First-principles data

GGA-PBEsol run on Li19Cu2Zn3Si8 (P-4) finished: mean atomic volume = 13.2 A^3/atom
r²SCAN run on ZnAlGeN3 (C222) finished: mean atomic volume = 11.0 A^3/atom
HSE run on MgRuN2 (Pna21) finished: mean atomic volume = 12.3 A^3/atom
r2SCAN+rVV10 run on BeCl2 (beryllium chloride) (P42/nmc) finished: mean atomic volume = 20.0 A^3/atom; vs lab value: BeCl2 (Ibam): volume = 22.58 Å³/atom (diffraction)
r²SCAN run on Sc2SiSe (Cmcm) finished: mean atomic volume = 19.2 A^3/atom
r²SCAN run on LiThAgAs2 (P3m1) finished: mean atomic volume = 22.5 A^3/atom
r2SCANh run on YWN3 (Pna21) finished: mean atomic volume = 12.0 A^3/atom
r²SCAN run on LiAgSc2S4 (Imma) finished: mean atomic volume = 18.8 A^3/atom
r2SCAN+rVV10 run on TaOCl2 (tantalum oxide dichloride) (C2/m) finished: mean atomic volume = 19.9 A^3/atom
r²SCAN run on MgTaVCoIr2Sb3 (Cm) finished: mean atomic volume = 18.6 A^3/atom
r2SCAN+rVV10 run on K2MgAu2 (Immm) finished: mean atomic volume = 28.1 A^3/atom
r²SCAN run on BaGaO3 (P63/mmc), ISPIN = 1 finished: mean atomic volume = 13.4 A^3/atom
r2SCAN+U run on post-perovskite ferric oxide (Cmcm) finished: mean atomic volume = 9.6 A^3/atom; vs lab value: Fe2O3 (R-3c): volume = 10.06 Å³/atom (diffraction)
r2SCAN+D4 run on cubic germanium monosulfide (Fm-3m) finished: mean atomic volume = 19.4 A^3/atom; vs lab value: GeS (Pnma): volume = 20.48 Å³/atom (diffraction)
r2SCAN+U+rVV10 run on CuScO3 (Pnma) finished: mean atomic volume = 9.7 A^3/atom
r²SCAN run on BaRu2H6 (P41212) finished: mean atomic volume = 9.5 A^3/atom
r2SCAN+rVV10 run on Tl2ScInS4 (R-3m) finished: mean atomic volume = 23.3 A^3/atom
r2SCAN+rVV10 run on Mg2SnAs2 (P-3m1) finished: mean atomic volume = 23.5 A^3/atom
r²SCAN run on Mn2BeB7 (Pm) finished: mean atomic volume = 7.4 A^3/atom
HSE06+D3 run on ZnAl2GeSb4 (I-42m) finished: mean atomic volume = 27.7 A^3/atom
r²SCAN run on Zr2ZnO (P63/mmc) finished: mean atomic volume = 16.0 A^3/atom
r²SCAN run on ordered CdTa0.5Nb0.5O3 (Ima2) finished: mean atomic volume = 15.0 A^3/atom
rev-vdW-DF2 run on Rb6PtGe2O2S6 (P-1) finished: mean atomic volume = 27.5 A^3/atom
HSE run on InPaO3 (Pm-3m) finished: mean atomic volume = 16.6 A^3/atom